DFT results

With LAK, we obtain for δ-WN (P-6m2) a mean atomic volume of 10.3 Å³ per atom. Measurements on WN (P-6m2) find a volume of 10.23 Å³/atom (diffraction). Calculations on Zn6S3Te2Se (P31m) with DFT (PBE) yield an average electron effective mass of 0.13 m0. With DFT (PBE), we obtain for LaSm (R3̄m) a formation energy from the elements of 0.02 eV atom⁻¹. Calculations on InCu3O2 (R-3m) with DFT (PBEsol) yield a mean atomic volume of 15.4 Å³ per atom. With DFT (PBE), we obtain for ZrHf3Si2Ge2 (Pmm2) (at 12 GPa) a mean atomic volume of 16.8 Å³ per atom. Calculations on Co₂CrFe₃O₈ (R3̄m) ((0001) biaxial strain, ε = -1.5%) with DFT (PBE) yield a mean atomic volume of 10.2 Å³ per atom. Calculations on ordered Ba₀.₅Sr₀.₅TiO₃ (Amm2) with PBE+U (remark: doubtful) yield a calculated E_g^dir of 2.228 eV. When Ba0.5Sr0.5TiO3 (alloy, Pm-3m) is measured, the smallest direct gap is 3.96 eV (film, optical transmittance). With DFT (PBEsol), we obtain for zinc-blende ZnS (F-43m) (+2.4% uniaxial strain along [111]) an a-axis length of 5.382 Å, a density ρ of 4.154 g/cm³, an average nearest-neighbor distance ⟨d_NN⟩ of 2.326 Å, a shortest center-to-vertex distance in the Zn coordination polyhedron of 2.326 Å, a longest Zn–X distance (X = first-shell neighbor) of 2.344 Å and an average lateral strain of -0.562 %. As measured, unstrained ZnS (cubic (c-ZnS), F-43m) has a = 5.41 Å. As measured, unstrained ZnS (sphalerite, F-43m) has a density of 4.09 g/cm³. With AM05, we obtain for ordered Hf₀.₇₅Ti₀.₂₅Ge (Cmmm) a near-Fermi-level density of states (DOS, window half-width ≈ 0.2 eV) of 0.280 states/eV per atom. Calculations on ScPb2TaO6 (Amm2) with SevenNet-l3i5 (machine-learned potential) yield a mean atomic volume of 14.2 Å³ per atom. Calculations on 2H-tungsten(IV) selenide with rVV10 yield a calculated electronic band gap of 0.92 eV. When it is measured, the band gap is 1.2 eV (2H). With DFT (r2SCAN), we obtain for GeSi7C8 (Pm) a lowest zone-centre optic mode frequency (negative when imaginary) of 167.8 cm⁻¹, a mean electronic dielectric constant ε_∞ of 6.744 and a directionally averaged long-wavelength refractive index of 2.597. With B3LYP, we obtain for TiSi₂O₆ (C2/c) a calculated E_g^dir of 5.371 eV. Calculations on WMo3Te8 (Pmm2) with r²SCAN+rVV10 yield a density ρ of 7.999 g/cm³, an average nearest-neighbor distance ⟨d_NN⟩ of 2.724 Å, an a-axis length of 3.547 Å, a b-axis lattice constant of 14.22 Å, a unit-cell edge length c of 6.145 Å and a mean Te-site bond distance (CN = 3) of 2.725 Å. Calculations on Cu2SnS3 (Cc) (-1.2% biaxial strain in the (001) plane) with SevenNet-0 (machine-learned potential) yield a strain energy E_s of 1.705 meV atom⁻¹ and an avg. in-plane stress (+ = tension) of -1.117 GPa. With PBE+D3(BJ), we obtain for W2O3Se3 (Cmm2) (at 1 GPa) a longest O–X distance (X = first-shell neighbor) of 1.886 Å and a volume change of -6.866 %. With DFT (r2SCAN), we obtain for La₂TiScO₆ (P4/mmm) a near-Fermi-level density of states (DOS, window half-width ≈ 0.2 eV) of 0.408 states/eV per atom. With DFT (PBEsol), we obtain for TiNbN₂ (I4₁/amd) a mean atomic volume of 9.9 Å³ per atom. With DFT (PBEsol), we obtain for Hf₂TiGeO₈ (P2) (remark: doubtful) a harmonic average of the effective mass of holes over crystal directions of 2.325 m0. With DFT (PBEsol), we obtain for ordered ScIn₀.₅Ga₀.₅O₃ (P3̄m1) ((0001) biaxial strain, ε = -0.8%) an a-axis length of 3.333 Å, a unit-cell edge length c of 12.44 Å, a density ρ of 5.137 g/cm³, an average nearest-neighbor distance ⟨d_NN⟩ of 2.051 Å, a shortest center-to-vertex distance in the O coordination polyhedron of 1.925 Å and a longest O–X distance (X = first-shell neighbor) of 2.203 Å. With PET-OMat-S (machine-learned potential), we obtain for RuPtNi₂ (R3̄m) (remark: without LO-TO splitting) a highest phonon wavenumber at q = 0 (without LO–TO splitting) of 264 cm⁻¹. Calculations on ordered In₀.₁₂₅Ga₀.₅Al₀.₃₇₅N (Cm) (+3% strain applied along the [001] axis) with SevenNet-0 (machine-learned potential) yield a mean atomic volume of 11.9 Å³ per atom. With PW91, we obtain for Y₃In₅N₈ (Cmm2) an average electron effective mass of 0.17 m0. Calculations on V2SSe2Te (P3m1) with PBE+D3(BJ) yield a formation energy from the elements of -0.65 eV atom⁻¹.